1. K2NaRhH6 (P-3m1): GGA-PBEsol volume per atom 16.3 Å^3/atom
2. CuInS2 (R3m): WC volume per atom 21.1 Å^3/atom [measured: CuInS2 (I-42d): volume = 21.20 Å³/atom (diffraction)]
3. Cu2GaBSe4 (I-4): optB88-vdW electron band mass 0.12 mₑ
4. InSb2GaAlAs5 (Cm): HSE06 hybrid DFT volume per atom 27.4 Å^3/atom
5. Zn2Sn2Sb3P (C2): r2SCAN meta-GGA crystal density 5.463 g/cm^3, mean nearest-neighbour distance 2.527 Å, a 13.73 Å, cell length b 6.155 Å, c lattice constant 6.137 Å, β (conventional cell) 116.4 °
6. BaLaZn2Si2 (P-3m1), -1% biaxial strain in the (0001) plane: GGA-PBEsol calculated band gap 0.00 eV
7. TaNbRu (I4mm): r2SCAN+SOC density of states within about 0.2 eV of the Fermi energy 0.879 states/eV per atom, average band velocity magnitude at E_F 3.789 10⁵ m/s
8. InGa3PSb2As (Pmm2), -3% uniaxial strain along [001]: r2SCAN meta-GGA calculated minimum direct band gap 0.278 eV